Simulation summary

[DFT (r2SCAN)] Cu6La2Sr2Ba2O13 (space group No. 42): shear modulus = 48.4 GPa, Young's modulus = 127 GPa, Poisson ratio = 0.31, density = 6.16 g/cm³, hydrostatic bulk modulus = 109 GPa, universal anisotropy index = 0.82
[r2SCAN+U] CuNi2P2O8 (space group No. 14): shear modulus = 56.9 GPa, Young's modulus = 145 GPa, Poisson ratio = 0.27, density = 4.35 g/cm³, hydrostatic bulk modulus = 105 GPa, universal anisotropy index = 0.40
[DFT (r2SCAN)] Ga2Sr5N4 (space group No. 64): shear modulus = 35.1 GPa, Young's modulus = 87.3 GPa, Poisson ratio = 0.24, density = 4.54 g/cm³, hydrostatic bulk modulus = 56.6 GPa, universal anisotropy index = 0.11
[DFT (r2SCAN)] VGa2Al (space group I-4m2): shear modulus = 100 GPa, Young's modulus = 241 GPa, Poisson ratio = 0.20, density = 6.30 g/cm³, hydrostatic bulk modulus = 132 GPa, universal anisotropy index = 0.23
[DFT (r2SCAN)] V4ZrHf (space group No. 22): shear modulus = 34.0 GPa, Young's modulus = 92.8 GPa, Poisson ratio = 0.36, density = 7.70 g/cm³, hydrostatic bulk modulus = 112 GPa, universal anisotropy index = 0.60
[DFT (r2SCAN)] PtBiS (space group No. 198): shear modulus = 36.0 GPa, Young's modulus = 97.0 GPa, Poisson ratio = 0.35, density = 11.3 g/cm³, hydrostatic bulk modulus = 105 GPa, universal anisotropy index = 0.10
[DFT (r2SCAN)] Au3Cr (space group No. 221): shear modulus = 26.7 GPa, Young's modulus = 75.3 GPa, Poisson ratio = 0.41, density = 15.6 g/cm³, hydrostatic bulk modulus = 138 GPa, universal anisotropy index = 0.47
[DFT (r2SCAN)] tetragonal Mo2B (space group I4/mcm): shear modulus = 157 GPa, Young's modulus = 402 GPa, Poisson ratio = 0.28, density = 9.24 g/cm³, hydrostatic bulk modulus = 305 GPa, universal anisotropy index = 0.04 [measured: density = 9.31 g/cm³ (CuAl2 type, X-ray density), bulk modulus = 310 GPa (powder, XRD in a diamond anvil cell to 40 GPa)]
[r2SCAN+rVV10] ThSb2 (space group No. 129): shear modulus = 34.5 GPa, Young's modulus = 90.6 GPa, Poisson ratio = 0.31, density = 8.93 g/cm³, hydrostatic bulk modulus = 79.6 GPa, universal anisotropy index = 1.0
[r2SCAN+U] Bi2NiMnO6 (space group P21/c): shear modulus = 68.5 GPa, Young's modulus = 177 GPa, Poisson ratio = 0.29, density = 8.99 g/cm³, hydrostatic bulk modulus = 133 GPa, universal anisotropy index = 0.56
[r2SCAN+U] Ni2FeSbO6 (space group R3): shear modulus = 92.9 GPa, Young's modulus = 241 GPa, Poisson ratio = 0.30, density = 6.20 g/cm³, hydrostatic bulk modulus = 198 GPa, universal anisotropy index = 0.02
[DFT (r2SCAN)] Ga3CoLa3Si2 (space group No. 189): shear modulus = 36.9 GPa, Young's modulus = 94.8 GPa, Poisson ratio = 0.28, density = 6.32 g/cm³, hydrostatic bulk modulus = 71.7 GPa, universal anisotropy index = 2.0
[DFT (r2SCAN)] Al2Ni9Te (space group No. 123): shear modulus = 87.8 GPa, Young's modulus = 228 GPa, Poisson ratio = 0.30, density = 8.49 g/cm³, hydrostatic bulk modulus = 189 GPa, universal anisotropy index = 0.29
[DFT (r2SCAN)] Cr6W5Ti (space group No. 71): shear modulus = 119 GPa, Young's modulus = 311 GPa, Poisson ratio = 0.30, density = 13 g/cm³, hydrostatic bulk modulus = 263 GPa, universal anisotropy index = 0.39
[DFT (r2SCAN)] ZrPd9Sn2 (space group P4/mmm): shear modulus = 69.9 GPa, Young's modulus = 185 GPa, Poisson ratio = 0.32, density = 11.1 g/cm³, hydrostatic bulk modulus = 172 GPa, universal anisotropy index = 0.26
[DFT (r2SCAN)] YCoC2 (space group Amm2): shear modulus = 103 GPa, Young's modulus = 258 GPa, Poisson ratio = 0.26, density = 5.98 g/cm³, hydrostatic bulk modulus = 170 GPa, universal anisotropy index = 0.45
[DFT (r2SCAN)] L12 Sn3La (space group No. 221): shear modulus = 24.4 GPa, Young's modulus = 64.3 GPa, Poisson ratio = 0.32, density = 7.43 g/cm³, hydrostatic bulk modulus = 59.3 GPa, universal anisotropy index = 0.86 [measured: Young's modulus = 64 GPa (nanoindentation), bulk modulus = 51.5 GPa (295 K, from elastic constants of the neutron phonon dispersion)]
[r2SCAN+rVV10] HgBaSe2 (space group No. 26): shear modulus = 17.3 GPa, Young's modulus = 44.8 GPa, Poisson ratio = 0.30, density = 6.64 g/cm³, hydrostatic bulk modulus = 37.1 GPa, universal anisotropy index = 0.24
[DFT (r2SCAN)] YRuIn3 (space group Pm-3m): shear modulus = 46.9 GPa, Young's modulus = 121 GPa, Poisson ratio = 0.30, density = 8.35 g/cm³, hydrostatic bulk modulus = 99.0 GPa, universal anisotropy index = 1.1
[DFT (r2SCAN)] AlRh4La2Ge3 (space group No. 115): shear modulus = 37.1 GPa, Young's modulus = 102 GPa, Poisson ratio = 0.38, density = 8.35 g/cm³, hydrostatic bulk modulus = 137 GPa, universal anisotropy index = 0.37
[r2SCAN+U] V2Sc2O7 (space group No. 2): shear modulus = 54.4 GPa, Young's modulus = 146 GPa, Poisson ratio = 0.34, density = 3.60 g/cm³, hydrostatic bulk modulus = 150 GPa, universal anisotropy index = 0.50
[r2SCAN+U] MnBa2Si2O7 (space group No. 15): shear modulus = 30.5 GPa, Young's modulus = 81.0 GPa, Poisson ratio = 0.33, density = 4.50 g/cm³, hydrostatic bulk modulus = 76.0 GPa, universal anisotropy index = 0.74
[DFT (r2SCAN)] MgZnS2 (space group Pmc21): shear modulus = 25.9 GPa, Young's modulus = 68.9 GPa, Poisson ratio = 0.33, density = 3.02 g/cm³, hydrostatic bulk modulus = 68.0 GPa, universal anisotropy index = 0.15
[DFT (r2SCAN)] TiMo7 (space group P4/mmm): shear modulus = 109 GPa, Young's modulus = 285 GPa, Poisson ratio = 0.31, density = 9.57 g/cm³, hydrostatic bulk modulus = 252 GPa, universal anisotropy index = 0.34
[DFT (r2SCAN)] BaCa6O17P4 (space group No. 166): shear modulus = 51.0 GPa, Young's modulus = 131 GPa, Poisson ratio = 0.28, density = 3.53 g/cm³, hydrostatic bulk modulus = 98.9 GPa, universal anisotropy index = 0.36
[r2SCAN+rVV10] Sr3Mn2Cu2Sb4 (space group P-3m1): shear modulus = 33.9 GPa, Young's modulus = 83.4 GPa, Poisson ratio = 0.23, density = 5.61 g/cm³, hydrostatic bulk modulus = 50.8 GPa, universal anisotropy index = 0.17
[DFT (r2SCAN)] In5IrYb (space group No. 123): shear modulus = 38.8 GPa, Young's modulus = 99.3 GPa, Poisson ratio = 0.28, density = 9.75 g/cm³, hydrostatic bulk modulus = 74.6 GPa, universal anisotropy index = 0.18
[DFT (r2SCAN)] Y5GeP4 (space group No. 87): shear modulus = 49.8 GPa, Young's modulus = 125 GPa, Poisson ratio = 0.25, density = 4.56 g/cm³, hydrostatic bulk modulus = 84.8 GPa, universal anisotropy index = 0.80
[r2SCAN+rVV10] SnNa2K3P3 (space group No. 64): shear modulus = 14.9 GPa, Young's modulus = 37.4 GPa, Poisson ratio = 0.26, density = 2.55 g/cm³, hydrostatic bulk modulus = 25.9 GPa, universal anisotropy index = 0.47
[DFT (r2SCAN)] Al2Cu2PdFeHf2 (space group No. 115): shear modulus = 55.4 GPa, Young's modulus = 148 GPa, Poisson ratio = 0.34, density = 9.68 g/cm³, hydrostatic bulk modulus = 151 GPa, universal anisotropy index = 0.63
[DFT (r2SCAN)] Sn2Pd4MgCa (space group No. 166): shear modulus = 33.2 GPa, Young's modulus = 87.1 GPa, Poisson ratio = 0.31, density = 8.23 g/cm³, hydrostatic bulk modulus = 61.0 GPa, universal anisotropy index = 2.0
[DFT (r2SCAN)] ZnSiO3 (space group Pbca): shear modulus = 51.7 GPa, Young's modulus = 123 GPa, Poisson ratio = 0.19, density = 4.24 g/cm³, hydrostatic bulk modulus = 63.9 GPa, universal anisotropy index = 0.37 [measured: ZnSiO3 (amorphous): density = 3.86 g/cm³ (glass); ZnSiO3 (ilmenite): bulk modulus = 216 GPa (K' assumed 4, static compression XRD)]